First-principles data

As1 Ba1 K1 O4 [#62] by DFT-HSE06 → calculated electronic band gap 6.13 eV
MoSi2-type Au₂Al by DFT-r2SCAN → formation energy from the elements -0.31 eV atom⁻¹ [lab value: Au2Al (phase not stated): formation enthalpy = -25 kcal/mol (298 K)]
C2 Hf3 Sb1 [#194] by DFT-r2SCAN → B_0 175 GPa
Sr2SeS [R-3m] by derived from HSE06, and from the study of doping limits (r²SCAN+rVV10, against HSE06's band edges) → separation of the n-type and p-type Fermi-level pinning energies 5.08 eV
Ta2V3Si [P63/mmc] by DFT-r2SCAN → D_calc 10.32 g/cm^3, energy relative to competing phases 36 meV/atom, cohesive energy (E_coh) 6.14 eV atom⁻¹, electronic density of states at the Fermi level N(E_F) 0.90 per eV per atom
C1 F1 Mg1 O3 Rb1 [#189] by DFT-r2SCAN → cell volume per atom 13.2 A^3/atom [lab value: volume = 13.21 Å³/atom (293 K, diffraction)]
Co2 Ir1 [#63], (021) surface plane by r²SCAN+rVV10 → surface energy 2.70 J/m2
Cu1 Pd4 [#139] by DFT-r2SCAN (remark: the magnetic order is undecided) → largest site-resolved magnetic moment 0.35 μ_B, magnetisation μ_0M 0.18 T, absolute value of the spin polarization at E_F 63 %, E(lowest non-FM order) − E(FM) 1 meV per magnetic atom
Co1 P3 Si3 [#4] by r²SCAN+rVV10 → cell volume per atom 15.3 A^3/atom
La1 Ni1 O4 Sr1 [#107] by DFT-r2SCAN → D_calc 6.42 g/cm^3, energy relative to competing phases 10 meV/atom, cohesive energy (E_coh) 5.76 eV atom⁻¹, electronic density of states at the Fermi level N(E_F) 0.07 per eV per atom
Ni3 O8 Sb1 Zn2 [#12], (01-15) surface plane by DFT-r2SCAN → vacuum work function 5.25 eV
Nb1 Ni2 Sc1 Sn2 [#160] by DFT-HSE06 → calculated minimum direct band gap 1.35 eV, calculated energy gap including spin-orbit interaction 0.59 eV
arsenopyrite-type RuSbS by DD-RSH-CAM with spin-orbit coupling → calculated electronic band gap 1.28 eV
monoclinic NiWO₄ by r²SCAN+U, with faces that a learned potential relaxed and DFT didn't → 5 nm particle formation energy from slabs optimized with a machine learning potential rather than DFT -1.848 eV atom⁻¹
B4 La2 O9 [#2] by DFT-HSE06 (remark: without LO-TO splitting) → maximum zone-center phonon frequency (no LO-TO splitting) 1369 cm^-1
N6 Ti5 Zr1 [#12] by RPBE → O adsorption energy (RPBE) -0.68 eV
Ag1 Bi1 I4 [#74], (110) surface plane, atoms: as cut, against: InP by r²SCAN+rVV10 → ionization energy (IE) calculated with a semilocal XC functional 5.53 eV, χ (semilocal DFT) 4.24 eV [lab value: Ag1 Bi1 I4 (cubic, Fd-3m): ionisation energy = 6.3 eV (film, UPS)]
In2 Mg1 Se4 [#166] by the study of doping limits (r²SCAN+rVV10, against HSE06's band edges) → n-type Fermi-level pinning position below the conduction band edge -0.39 eV, p-type Fermi-level pinning energy above the valence-band maximum 0.88 eV
Hf1 Ir1 Zn1 [#63] by DFT-r2SCAN → D_calc 14.48 g/cm^3, energy relative to competing phases -92 meV/atom, cohesive energy (E_coh) 5.83 eV atom⁻¹, electronic density of states at the Fermi level N(E_F) 0.33 per eV per atom
MgPtIn [Pnma], (201) surface by r²SCAN+rVV10 (remark: perhaps lowered by a distortion) → surface energy 1.22 J/m2
Mo1 Si1 [#129], isolated Mg impurity by DFT-r2SCAN → magnesium heat of solution 1.27 eV, heat of solution of magnesium at its solubility limit 1.30 eV, Mg-induced volume change per dopant atom 4.6 Å³
calcium ferrite-type MgAl2O4 [Pnma] by DFT-r2SCAN → D_calc 3.95 g/cm^3, energy relative to competing phases 90 meV/atom, cohesive energy (E_coh) 6.06 eV atom⁻¹ [lab value: MgAl2O4 (Fd-3m): density = 3.6 g/cm³, cohesive energy = 6.101 eV per atom]
B4C [Cm] by r²SCAN+rVV10 (remark: no self-trapped carrier was found) → self-trapping energy E_ST of a hole 0.00 eV
Hf1 Rh6 Sc5 [#65], neutral vacant hafnium site (Va_Hf), Hf-rich growth conditions by DFT-r2SCAN → E_f 2.68 eV
HfB [Cmcm], (001) surface by DFT-r2SCAN → surface energy 2.81 J/m2
CrB-type TaB, (131) surface plane by r²SCAN+rVV10 → vacuum work function 3.81 eV [lab value: TaB (Cmcm): work function = 2.9 eV]
Ca1 Cr1 Nb1 O6 Sr1 [#7] by DFT-PBEsol → D_calc 5.26 g/cm^3, energy relative to competing phases 12 meV/atom
HgZn3O4 [Pmn21], neutral O vacancy, O-rich by DFT-r2SCAN → E_f 2.36 eV
Cu1 I1 In2 S3 [#8] by DFT-HSE06 → cell volume per atom 26.4 A^3/atom
Mg1 Ni2 Y2 [#127] by DFT-r2SCAN → cell volume per atom 20.2 A^3/atom
ludwigite-type Ni₅HfO₄(BO₃)₂ by r²SCAN+U → D_calc 6.10 g/cm^3, energy relative to competing phases 79 meV/atom
NdNiIn4 [Cmcm] by DFT-r2SCAN (remark: 4f moments left out) → magnetic moment per atom 0.00 μ_B/atom